Simulation summary

Crystal; Space group; System; Theory; Remark; Calculated band gap [eV]; experiment
θ-Al₂O₃; C2/m, No. 12; -; DFT (r2SCAN); -; 5.55; band gap = 7.4 eV (θ)
alpha-SnO; P4/nmm; -; DFT (r2SCAN); doubtful: so small a gap may close between the k-points; 0.02; band gap = 0.7 eV
MoSSe; -; sheet; HSE06@PBE; -; 2.26; -
ReSTe; P-6m2, No. 187; at p = 4 GPa; DFT (LDA); -; 0.00; -